Computed values

NbZr2SiC4 (P3m1)
functional: HSE06
calculated VBM–CBM gap: 0.0 eV

beta-InSe (P63/mmc), +2% biaxial strain in the (0001) plane
functional: SevenNet-l3i5+D3(BJ) (machine-learned potential)
remark: without LO-TO splitting
top zone-centre optical mode: 210 1/cm
experimental value: unstrained InSe (P63/mmc): highest zone-centre phonon = 227 cm⁻¹ (micro-Raman at room temperature)

Hf2Nb2B3 (C2/m), on the lattice of Hf2Nb2C3
functional: r²SCAN
electronic DOS in a window of about ±0.2 eV centered on the Fermi energy: 0.423 states/eV per atom

TiMo3Se2Te6 (P3m1)
functional: LAK
remark: doubtful: it includes the strain energy of another functional's geometry
heat of formation: -0.4 eV atom⁻¹